DFT (LDA) predicts that NaLi2InF6 in R3 has a calculated widest gap in the density of states around EF of 5.158 eV and a calculated ε(lowest unoccupied) − ε(highest occupied) of 5.158 eV.
HISS predicts that a substitutional aluminum impurity at the nickel site in Ni2GeO4 in Fd-3m (1/8 substitution) (remark: doubtful: the moment doesn't fit the electron count, so bands are partly filled on this k-mesh) has a calculated widest gap in the density of states around EF of 4.501 eV, a calculated ε(lowest unoccupied) − ε(highest occupied) of 0.000 eV, a net μ_spin per cell of 13.25 Bohr magnetons and a highest spin moment of any atom of 1.752 Bohr magnetons.
hybrid DFT (HSE06) gives NaScBi2O6 in R3 a calculated widest gap in the density of states around EF of 2.177 eV and a calculated ε(lowest unoccupied) − ε(highest occupied) of 1.810 eV.
hybrid DFT (HSE06) predicts that a neutral tin-on-germanium antisite defect (site 10 of 10) in SnGe5 in Cm (36-atom supercell) (remark: doubtful) has a calculated widest gap in the density of states around EF of 0.215 eV and a calculated ε(lowest unoccupied) − ε(highest occupied) of 0.215 eV.
HSE12 predicts that a neutral S vacancy (site 1 of 3) in Cs2Y2S3Te in P3m1 (32-atom cell) has a calculated widest gap in the density of states around EF of 1.082 eV, a calculated ε(lowest unoccupied) − ε(highest occupied) of 0.591 eV, a net μ_spin per cell of 0.000 Bohr magnetons and a highest spin moment of any atom of 0.000 Bohr magnetons.
DD-RSH-CAM predicts that a substitutional bismuth impurity at the tellurium site in Cd3HgTe4 in I-42m (1/16 substitution) (remark: doubtful) has a calculated widest gap in the density of states around EF of 0.502 eV and a net μ_spin per cell of 1 Bohr magnetons. In experiments on Cd0.75Hg0.25Te (alloy, F-43m), the optical gap is 1.03 eV (film, electrodeposited, annealed at 300 C, optical absorption).
hybrid DFT (HSE06) gives Al7P5As2 in Cm a calculated widest gap in the density of states around EF of 2.100 eV and a calculated ε(lowest unoccupied) − ε(highest occupied) of 2.100 eV.
EV93 gives Sn substituting for Ge (site 1 of 2) in ScGeSbTe4 in Cm (25% Sn) (remark: doubtful: the cells may differ in a second way, such as a distortion that only some of them made, so their differences needn't come from the stated change) a calculated widest gap in the density of states around EF of 0.446 eV and a calculated ε(lowest unoccupied) − ε(highest occupied) of 0.446 eV.
hybrid DFT (HSE06) gives ScAgCr2O8 in I-4m2 a calculated widest gap in the density of states around EF of 2.114 eV and a calculated ε(lowest unoccupied) − ε(highest occupied) of 2.114 eV.
DFT (LDA) predicts that Co substituting for B in wurtzite BP in P63mc (1 in 24) (remark: doubtful) has a calculated widest gap in the density of states around EF of 0.455 eV. As measured, undoped BP (F-43m) has a band gap of 2.0 eV (300 K).
hybrid DFT (HSE06) gives a substitutional mercury impurity at the indium site (next to 3 As and 1 P) in In4GaP2As3 in C2 (1/12 substitution) a calculated widest gap in the density of states around EF of 0.743 eV and a calculated ε(lowest unoccupied) − ε(highest occupied) of 0.000 eV.
hybrid DFT (HSE06) gives Ba5CrN5 in C2/m a calculated widest gap in the density of states around EF of 0.741 eV and a calculated ε(lowest unoccupied) − ε(highest occupied) of 0.463 eV.
hybrid DFT (HSE06) predicts that La substituting for W in WO3 in P4/nmm (1 in 8) (remark: doubtful: a hybrid seldom loses a moment, so this one has probably kept a false state from its start) has a calculated widest gap in the density of states around EF of 1.918 eV, a calculated ε(lowest unoccupied) − ε(highest occupied) of 0.000 eV, a net μ_spin per cell of 0.000 Bohr magnetons and a highest spin moment of any atom of 0.031 Bohr magnetons. Experimentally, undoped WO3 (P21/c) has a band gap of 2.8 eV (approximate).
DFT (r2SCAN) gives a substitutional silicon impurity at the carbon site in Ag2CO3 in P21/m (1/6 substitution) a calculated widest gap in the density of states around EF of 0.635 eV and a calculated ε(lowest unoccupied) − ε(highest occupied) of 0.635 eV. Experiment gives undoped Ag2CO3 (monoclinic, P21/m) a band gap of 2.5 eV.
hybrid DFT (HSE06) predicts that a neutral Zn vacancy (site 5 of 6) in CdZn6Te7 in R3m (42-atom cell) (remark: doubtful: the run may have ended in a false, metastable or unconverged electronic or spin state) has a calculated widest gap in the density of states around EF of 1.784 eV and a calculated ε(lowest unoccupied) − ε(highest occupied) of 0.000 eV.
PBE0 gives a substitutional gallium impurity at the germanium site in CaTiGeO5 in C2/c (1/4 substitution) a calculated widest gap in the density of states around EF of 3.575 eV, a calculated ε(lowest unoccupied) − ε(highest occupied) of 0.000 eV, a net μ_spin per cell of 1 Bohr magnetons and a highest spin moment of any atom of 0.350 Bohr magnetons.
GW (G₀W₀@PBEsol) predicts that a neutral Te vacancy in ScAgTe2 in P-421m (32-atom cell) has a calculated widest gap in the density of states around EF of 1.204 eV and a calculated ε(lowest unoccupied) − ε(highest occupied) of 1.204 eV.
DD-RSH-CAM predicts that a substitutional ruthenium impurity at the magnesium site in chalcopyrite MgSiP2 in I-42d (1/10 substitution) has a calculated widest gap in the density of states around EF of 1.437 eV, a calculated ε(lowest unoccupied) − ε(highest occupied) of 1.437 eV, a net μ_spin per cell of 2 Bohr magnetons and a highest spin moment of any atom of 1.344 Bohr magnetons. In the lab, undoped MgSiP2 (chalcopyrite, I-42d) shows a band gap of 2.03 eV.
hybrid DFT (HSE06) gives a substitutional yttrium impurity at the calcium site in beta-CaB2H8 in P42/m (1/4 substitution) a calculated widest gap in the density of states around EF of 4.947 eV, a calculated ε(lowest unoccupied) − ε(highest occupied) of 1.065 eV, a net μ_spin per cell of 1 Bohr magnetons and a highest spin moment of any atom of 0.297 Bohr magnetons.
DFT (r2SCAN) predicts that a substitutional tellurium impurity at the phosphorus site (site 4 of 4) in RuSi4P4 in P1 (1/24 substitution) has a calculated widest gap in the density of states around EF of 1.408 eV and a calculated ε(lowest unoccupied) − ε(highest occupied) of 0.000 eV. Measurements on undoped RuSi4P4 (P1) find a band gap of 1.9 eV (powder, diffuse reflectance).
DFT (PBEsol) predicts that CaZr2TeO8 in Cmmm has a calculated widest gap in the density of states around EF of 2.117 eV and a calculated ε(lowest unoccupied) − ε(highest occupied) of 2.117 eV.
hybrid DFT (HSE06) predicts that neutral copper in an interstitial position in Pb5S2Se3 in C2/m (30-atom supercell) has a calculated widest gap in the density of states around EF of 0.751 eV and a calculated ε(lowest unoccupied) − ε(highest occupied) of 0.000 eV.
hybrid DFT (HSE06) gives a neutral O interstitial in MgInAlO4 in Cm (28-atom cell) a calculated widest gap in the density of states around EF of 3.925 eV and a calculated ε(lowest unoccupied) − ε(highest occupied) of 3.925 eV.
DFT (PBEsol) predicts that a substitutional germanium impurity at the aluminum site (next to 2 As and 2 P) in Al3PAs2 in I-4m2 (1/15 substitution) has a calculated widest gap in the density of states around EF of 1.316 eV and a calculated ε(lowest unoccupied) − ε(highest occupied) of 0.000 eV.
DFT (PBEsol) gives a substitutional molybdenum impurity at the tantalum site in Bi3TaO7 in C2221 (1/4 substitution) a calculated widest gap in the density of states around EF of 1.399 eV and a calculated ε(lowest unoccupied) − ε(highest occupied) of 0.048 eV.
hybrid DFT (HSE06) gives NiWO4 in P2/c (remark: not the ground state) a calculated widest gap in the density of states around EF of 3.688 eV, a calculated ε(lowest unoccupied) − ε(highest occupied) of 3.688 eV and a highest spin moment of any atom of 1.757 Bohr magnetons. In the lab, it shows a band gap of 3.0 eV (monoclinic wolframite, powder, 300 K, optical absorption) and an ordered moment of 2.25 μB (for Ni, by neutron diffraction, on a single crystal).
HSE12s gives a substitutional antimony impurity at the sulfur site (site 2 of 3) in CaPS3 in P21/c (1/24 substitution) a calculated widest gap in the density of states around EF of 1.899 eV, a calculated ε(lowest unoccupied) − ε(highest occupied) of 1.021 eV and a net μ_spin per cell of 1 Bohr magnetons.
HLE16 gives the neutral lead vacancy in PbCdBr2I2 in C2/m (36-atom supercell) a calculated widest gap in the density of states around EF of 3.295 eV and a calculated ε(lowest unoccupied) − ε(highest occupied) of 0.000 eV.
MVS gives Ga2Al2AsSb3 in Pmm2 a calculated widest gap in the density of states around EF of 1.218 eV and a calculated ε(lowest unoccupied) − ε(highest occupied) of 1.218 eV.
PBE0 predicts that a substitutional beryllium impurity at the magnesium site (6-fold site) in Mg2PdO4 in Imma (1/16 substitution) has a calculated widest gap in the density of states around EF of 3.251 eV and a calculated ε(lowest unoccupied) − ε(highest occupied) of 3.251 eV.
hybrid DFT (HSE06) gives a substitutional tantalum impurity at the titanium site in orthorhombic CaTiO3 (12.5% Ta-doped) (remark: doubtful: the moment doesn't fit the electron count, so bands are partly filled on this k-mesh) a calculated widest gap in the density of states around EF of 3.860 eV, a calculated ε(lowest unoccupied) − ε(highest occupied) of 0.000 eV, a net μ_spin per cell of 0.500 Bohr magnetons and a highest spin moment of any atom of 0.084 Bohr magnetons. Experimentally, undoped CaTiO3 (perovskite, Pnma) has a band gap of 3.5 eV (approximate).
DFT (PBEsol) predicts that BaGdCl5 in C2/c has a calculated widest gap in the density of states around EF of 2.086 eV and a calculated ε(lowest unoccupied) − ε(highest occupied) of 2.086 eV.